According to PBEsol, IrB (iridium monoboride) [P6_3/mmc] has a volume per atom of 10 Å3/atom. At the MACE-MPA-0 (machine-learned potential) level, Rh3PtAl4 [Pmmm] (at 6 GPa) shows a volume per atom of 13 Å3/atom. According to PET-OMat-S (machine-learned potential), NiTe2 (nickel ditelluride) [Pnnm] has a volume per atom of 23 Å3/atom. Experiment gives NiTe2 (P-3m1) a volume of 22.94 Å³/atom (diffraction). At the PBEsol level, VRh [Pmma] shows a volume per atom of 13 Å3/atom. As measured, VRh (P4/mmm) has a volume of 13.58 Å³/atom (diffraction). According to r2SCAN, Y8Si5C [I-4] (biaxial ε∥ = +1.2%, (001) plane) has a volume per atom of 24 Å3/atom. According to PET-OMAD-S (machine-learned potential), Ta2NbWRu2 [Cmmm] has a volume per atom of 16 Å3/atom. At the PBEsol level, K3Na6As2P [Immm] (-1.5% biaxial strain in the (010) plane) shows a volume per atom of 24 Å3/atom. At the rVV10 level, W2SnS3Se3 [Cm] shows a volume per atom of 22 Å3/atom. At the PBEsol level, RbLi2Bi [Pmmn] shows a volume per atom of 30 Å3/atom. At the PBEsol level, GaAlPSb [Pmm2] shows a volume per atom of 24 Å3/atom. At the PBEsol level, Mg2NaInSe4 [Cm] shows a volume per atom of 28 Å3/atom. According to AM05, K3O4F [I4/mmm] has a volume per atom of 18 Å3/atom. According to SCAN, WSi [P2_13] has a volume per atom of 14 Å3/atom. According to BEEF-vdW, In3AlP3Sb [R3m] has a volume per atom of 28 Å3/atom. According to PET-MAD-S 1.6 (machine-learned potential), Zr2Al [I4/mcm] has a volume per atom of 21 Å3/atom. At the r2SCAN level, Y2ZnSi2 [Immm] shows a volume per atom of 20 Å3/atom.